DFT results

compound & symmetry & case & measured & functional & remark & result \\
\hline
Ruddlesden–Popper SRO327 & I4/mmm & ε$_{biax}$ = -1% in the (110) plane & unstrained Sr3Ru2O7 (I4/mmm): a = 3.887, c = 20.732 Å (295 K, powder X-ray diffraction) & r2SCAN & - & unit-cell edge length a 3.936 Å; c 20.09 Å; theoretical density 6.157 g/cm³; average nearest-neighbour interatomic distance 2.108 Å; minimum distance from Sr to its nearest neighbors 2.407 Å; longest Sr bond length in the first coordination shell 2.819 Å \\
NbVPt6 & P4/mmm & - & - & PBEsol+DMFT & - & largest long-lived d-shell local moment in the paramagnetic state 2.068 μ_B; largest instantaneous d-electron local moment 2.556 μ_B \\
PbCdSe2 & Pmmn & - & - & LDA & doubtful: the gap is so narrow that the bands may be inverted & hole conductivity effective mass (directional harmonic mean) 0.147 m0 \\
PtAuAg10 & Cm & -0.8% uniaxial strain along [010] & - & PBEsol & - & DOS within ~0.4 eV of E$_{F}$ 0.291 states/eV per atom; strain energy 0.491 meV/atom; uniaxial tensile stress (negative in compression) -1.306 GPa \\
wurtzite HgTe & P63mc & - & HgTe (F-43m): Poisson's ratio 0.344 (isotropic average of measured elastic constants), longitudinal speed of sound 2.76 km/s (298 K); HgTe (sphalerite, F-43m): Debye temperature 141 K & WC & - & C$_{44}$ 11.20 GPa; ν$_{H}$ 0.354; longitudinal wave speed c$_{L}$ in a polycrystal 2.750 km s⁻¹; transverse acoustic velocity v$_{T}$ in polycrystalline form 1.307 km s⁻¹; Debye temperature from elastic constants 134.2 K \\
VNbN$_{2}$ & Pmm2 & - & - & MS2 & - & DOS within ~0.4 eV of E$_{F}$ 0.161 states/eV per atom \\
Mo2PdNiSi2 & F-43m & - & - & PET-OMat-S (machine-learned potential) & - & cell volume per atom 15.8 Å³ per atom \\
PtCr & P4/mmm & ε_[001] = -2%, uniaxial & unstrained PtCr (CuAuI type, P4/mmm): ordered moment 2.24 μB (for Cr, 300 K, atomically ordered) & PBEsol & - & DOS within ~0.4 eV of E$_{F}$ 0.981 states/eV per atom; maximum atom-resolved spin moment 1.788 μ_B; strain energy 6.493 meV/atom; uniaxial tensile stress (negative in compression) -7.035 GPa \\
NiFe$_{3}$ & Cmmm & - & - & PBEsol & - & DOS within ~0.2 eV of E$_{F}$ 1.108 states/eV per atom; average electron speed at the Fermi level 2.833 10⁵ m/s; spin polarisation near the Fermi level -6.33 %; maximum atom-resolved spin moment 2.361 μ_B; magnetocrystalline anisotropy per atom (positive favours an easy axis over an easy plane) -0.005 meV/atom; magneto-crystalline anisotropy energy (MAE) per volume (positive values favour an easy axis) -0.069 MJ/m³ \\
lutetium disilicide & I4$_{1}$/amd & - & - & r2SCAN+D3(BJ) & - & DOS within ~0.2 eV of E$_{F}$ 0.322 states/eV per atom \\
Bi$_{2}$SbS$_{2}$ & C2/m & - & - & PBEsol & - & computed minimum direct energy gap 0.273 eV \\
Co$_{4}$Si$_{5}$ & I4/mmm & same cell size and shape as Co$_{4}$Ni$_{5}$ & - & PBEsol & - & average nearest-neighbour interatomic distance 2.315 Å; average nearest-neighbor distance at the 12-coordinate Si site 2.421 Å \\